Calculated properties

Crystal  Symmetry  experiment  Method  Remark  E_form [eV per atom]
Si5C  I-4m2  -  HSE06 hybrid DFT  doubtful: it includes the strain energy of another functional's geometry  0.2
Zn2Mg2Se3S  Pc  -  PET-OMat-S+D3(BJ) (machine-learned potential)  -  -1.0
stannite-type InCuZn2S4  -  -  r2SCAN+D3(BJ)-ATM  -  -0.9
AlMg3  Pm-3m  -  PET-OMat-S (machine-learned potential)  -  0.0
CaMgBiBr  R-3m  -  LAK  doubtful: it includes the strain energy of another functional's geometry  -1.2
Ti5NbAl2C4  P3m1  -  GGA-PBEsol  -  -0.8
GePb8C  R3m  -  vdW-DF3-opt2  -  0.7
HfZrN  P3m1  -  RPA@r2SCAN  -  -1.3
Ca9Te2Se  C2/m  -  BEEF-vdW  -  -0.8
HfPbO3  P2_1/m  -  r2SCAN meta-GGA  -  -2.7
Al5Nb  R-3c  -  GGA-PBEsol  -  -0.2
Zn3K6O  C2/m  -  rev-vdW-DF2  doubtful: it includes the strain energy of another functional's geometry  -0.3
TeBiBr  P3m1  formation enthalpy = -127.2 kJ/mol (298 K, from decomposition vapour pressure data)  r2SCAN+D4  -  -0.6
PbHg2ZnTe2S2  Pmm2  -  GGA-PBEsol  -  -0.2
InAlCu4Sc6  I4/mmm  -  HSE06 hybrid DFT  -  -0.4
Al9TiTa2  Fmmm  -  GGA-PBEsol  -  -0.4
AlGaInN3  P6_3mc  -  PET-OMat-S (machine-learned potential)  -  -0.6
HgZn3S4  P-4m2  -  rSCAN  -  -0.8
YBaB2O6  R-3  -  SevenNet-0 (machine-learned potential)  -  -2.8
Sr2Au3Sn  R-3m  -  GGA-PBEsol  -  -0.6
MoYSi  P4/nmm  -  r2SCAN meta-GGA  -  -0.6
CuAuHgSiSe4  I-4  -  PET-OMat-S (machine-learned potential)  -  -0.2
NbLuS4  C2/c  -  r2SCAN meta-GGA  -  -1.5
KTlS  P3m1  -  GGA-PBEsol  -  -0.7
FeB-type HfSi  -  formation enthalpy = -34 kcal/mol (298 K, listed as formation energy)  r2SCAN meta-GGA  -  -0.9
ScY2Li3S3Te3  P31m  -  GGA-PBEsol  -  -1.5
ZrLa2BaO6  R3  -  GGA-PBEsol  -  -3.3
Mn3N  P-6m2  Mn3N (phase not stated): formation enthalpy = -31.2 kcal/mol, or -0.338 eV/atom (298 K)  r2SCAN meta-GGA  -  0.0
HgCd3S3Te  Cm  -  r2SCAN+D3(BJ)-ATM  -  -0.6
GaCe3N  Pm-3m  -  r2SCAN meta-GGA  doubtful  -0.9
HgCu2GeSe2Te2  Fmm2  -  GGA-PBEsol  -  -0.1
HgZnCuBTe4  I-4  -  r2SCAN meta-GGA  -  -0.1